Crystal	Symmetry	Theory	Remark	Highest phonon wavenumber at q = 0 (without LO–TO splitting) [cm^-1]	measured
InSb	-	RPBE	without LO-TO splitting	158	highest zone-centre phonon = 179.6 cm⁻¹ (zincblende, 300 K, polarized micro-Raman)
MgFe2O4	Imma	r2SCAN0	without LO-TO splitting	747	-
zincblende AlP	-	vdW-DF2	without LO-TO splitting	414	zone-centre TO phonon = 54.5 meV (zincblende)
wolframite-type ZnWO4	-	AM05	without LO-TO splitting	881	highest zone-centre phonon = 906.9 cm⁻¹ (Raman scattering)
GaN	-	B3LYP	without LO-TO splitting	688	highest zone-centre phonon = 692 cm⁻¹ (300 K, inelastic x-ray scattering)
wulfenite (PbMoO4)	-	BLYP	without LO-TO splitting	841	highest zone-centre phonon = 866 cm⁻¹ (powder, Raman)
altaite (PbTe)	-	PET-OMAD, harmonic, on a structure that the potential relaxed and DFT didn't	without LO-TO splitting	43	highest zone-centre phonon = 31.46 cm⁻¹ (rocksalt, 296 K, inelastic neutron scattering)
chalcopyrite CdSiP2	-	rVV10	without LO-TO splitting	452	-
1T-ZrSe2	-	vdW-DF3-opt2	without LO-TO splitting	244	-
Rb2ZrF6	P-3m1	PET-OMat, harmonic, on a structure that the potential relaxed and DFT didn't	without LO-TO splitting	555	-
perovskite KCuF3	I4/mcm	DFT (PBEsol)	without LO-TO splitting	473	-
AlTi4N3	No. 194	RPBE	without LO-TO splitting	579	highest zone-centre phonon = 592 cm⁻¹ (300 K, Raman scattering)
RbClO3	No. 160	hybrid DFT (HSE06)	without LO-TO splitting	1002	-
rocksalt LaS	-	DFT (PBEsol)	without LO-TO splitting	268	-
monoclinic CuO	-	optB86b-vdW	without LO-TO splitting	527	highest zone-centre phonon = 625 cm⁻¹ (monoclinic (tenorite), powder, 300 K, Raman spectroscopy)
scheelite-type BaMoO4	I41/a	B3LYP	without LO-TO splitting	912	highest zone-centre phonon = 892 cm⁻¹ (spontaneous Raman)